DFT results

crystal, space group, case, experimental value, method, remark, formation enthalpy [eV/atom]
ordered Ta0.5Nb0.5P, P-6, -, -, PBEsol, -, -0.45
InGaSe2Te, R3m, -, -, PBE+D3(BJ), -, -0.36
molybdenum niobium sulfide MoNbS4, P-6m2, -, -, LDA, doubtful: it includes the strain energy of another functional's geometry, -1.14
BiTe (bismuth monotelluride), P63/mmc, -, "BiTe (P-3m1): formation enthalpy = -34 kJ/mol (298 K, EMF of concentration cells)", PBE+D3(BJ), -, 0.18
ZrTaSe2Te2, Cm, -, -, PBE, doubtful: it includes the strain energy of another functional's geometry, -0.77
ordered NiSe0.5S0.5, P-6m2, -, -, r2SCAN, -, -0.30
SiO2 (silicon(IV) oxide), P6222, -, "SiO2 (low quartz (α-quartz), P3121): formation enthalpy = -910.9 kJ/mol (298 K)", r2SCAN, doubtful: it includes the strain energy of another functional's geometry, -3.05
Ge4NH4Cl, -, two-dimensional crystal, -, PBEsol, -, 0.21
CoPdPAs, Pmm2, -, -, revTPSS, doubtful: it includes the strain energy of another functional's geometry, -0.27
KTlTeCl6, P42/mmc, -, -, LDA, -, -1.19
Pb2Zn5S6Se, R3m, -, -, SevenNet-l3i5 (machine-learned potential), -, -0.64
SrSbNO2, I4/mcm, -, -, PBEsol, -, -1.45
Al2PAs, Ima2, -, -, PET-OMAD-S (machine-learned potential), -, -0.49
Sr2CaWO6, P21/c, -, -, PBEsol, -, -2.91
PbSi4C3Ge2, P3m1, -, -, PBE, doubtful: it includes the strain energy of another functional's geometry, 0.09
palladium cobalt boride PdCoB2, I-4m2, -, -, LDA, -, -0.26
MnSeO4 (manganese(II) selenate), Cmcm, -, -, r²SCAN+rVV10, doubtful: it includes the strain energy of another functional's geometry, -1.26
Pd-Ni compound PdNi2, Immm, -, -, MACE-MPA-0 (machine-learned potential), -, 0.04
ordered Sn0.1Si0.4Ge0.5, R3m, -, -, LAK, doubtful: it includes the strain energy of another functional's geometry, 0.09
Ge2GaSb3Te4Se4, Cm, -, -, PET-OMAD-S (machine-learned potential), -, -0.11
tin zirconium oxide SnZrO3, Pm-3m, -, -, PBEsol, -, -2.39
SiC, C2/c, -, "SiC (phase not stated): formation enthalpy = -65.3 kJ/mol (298 K, marked uncertain)", RPBE, -, 0.46
niobium molybdenum sulfide Nb3MoS8, P-6m2, -, -, PBE+D3(BJ), -, -1.11
CSiO4, P-3m1, -, -, r2SCAN, -, -1.49